Computed values

Na2In2SiS6 (space group Cc) by PBE+D3 → formation energy -0.9 eV/atom
C15 Laves phase CeIr2 by revTPSS → volume 18 Å³/atom
cubic perovskite TlMnCl3 by BEEF-vdW → lattice constant a 5.116 Å [observed: a = 5.02 Å (G0, cubic perovskite, 330 K)]
γ-InSe by r2SCAN+rVV10 → volume 29 Å³/atom
Cu2MgSiS4 (space group Pmn21) by LAK → calculated band gap 2.3 eV [observed: band gap 3.2 eV (orthorhombic)]
FePS3 (space group C2/m) by r²SCAN → volume 20 Å³/atom [observed: volume 19.57 Å³/atom (diffraction)]
Mn5Si3O12 garnet by r2SCAN+U → spin moment of Mn 4.40 μB
ferroelectric LiNbO3 by LDA → volume 10 Å³/atom [observed: volume 10.62 Å³/atom (293 K, diffraction)]
LiSn2As2 (space group R-3m) by MS2 → volume 23 Å³/atom
Li2PbGeS4 (space group I-42m) by optB86b-vdW → formation energy -0.9 eV/atom
LiCu3TiS4 (space group P-43m), r2SCAN-optimized structure by DD-RSH-CAM with spin-orbit coupling → calculated band gap 3.2 eV [observed: band gap 2.23 eV (powder, diffuse reflectance)]
Hg3AsS4Br (space group P63mc) by r²SCAN → volume 26 Å³/atom